Calculated properties

## chalcopyrite ZnGeP2 (I-42d)
an optimally tuned hybrid with spin-orbit coupling results
calculated energy band gap: 1.89 eV
experiment: band gap 2.0 eV (single crystal, absorption edge and electroreflectance)

## tetragonal ordered ZnTe0.2Se0.8 (No. 119), (118) face
r²SCAN+rVV10 results
E_surf: 0.63 J m-2

## L12 Pd3Sc (No. 221), no spin
r2SCAN results
E_form: -0.87 eV/atom

## orthorhombic Ga3Cu2K (No. 63), (100) face
r2SCAN results
ΔE_ads of undissociated NH3 at the r²SCAN level: -0.46 eV

## pyrochlore Hf2Gd2O7, (110) face
PET-MAD, on structures that it relaxed and DFT didn't results
remark: on (110), O next to Gd, H to O
machine-learned force field (MLFF) energy of side-by-side H2O dissociation products at MLFF-optimized geometries: -1.09 eV

## triclinic Sc3AuO6 (No. 2), (110) face
r2SCAN results
depth of the conduction band minimum below the vacuum level in semilocal DFT: 4.35 eV
ionization energy (IE) calculated with a semilocal XC functional: 6.62 eV

## hexagonal Ni4ThB (No. 191)
r2SCAN results
shear modulus: 79 GPa
Young's modulus (Y): 207 GPa

## orthorhombic TlZr3C (No. 63)
r2SCAN results
shear modulus: 80 GPa
Young's modulus (Y): 200 GPa

## orthorhombic SnTi2Sc (No. 63), no spin
r²SCAN+rVV10 results
atomic volume: 19.2 Å³ per atom

## 2H-NbSe2, scheme: MBD-FI, parts: layers
HSE06+TS (on r²SCAN+rVV10's structures) results
HSE06+TS exfoliation energy: 32.36 meV/Å²

## triclinic Sn13Fe2 (No. 2)
r2SCAN results
shear modulus: 18 GPa
Young's modulus (Y): 48 GPa

## monoclinic Ga3BN4 (No. 8)
r2SCAN results
atomic volume: 9.9 Å³ per atom

## orthorhombic Sc4TeS2 (No. 63)
r²SCAN+rVV10 results
E_form: -1.62 eV/atom

## LiAlSi (F-43m)
r2SCAN results
density ρ: 1.99 g/cm3
energy relative to competing phases: -102 meV/atom
cohesive energy per atom: 3.54 eV/atom

## Sc3AsTe2 (C2/m)
r²SCAN+rVV10 results
equilibrium crystal shape (ECS) elongation: 1.01
Wulff shape flatness: 1.001
dominant facet family's share of the equilibrium crystal shape (ECS) area: 67 %
average surface energy γ_avg of the Wulff particle: 0.66 J m-2
energy of formation of a 5 nm nanocrystal: -1.315 eV/atom

## orthorhombic InAsSe (No. 55)
a fit to the RPA's screening (on r²SCAN's bands) results
range-separation parameter of the model dielectric function: 1.18 Å⁻¹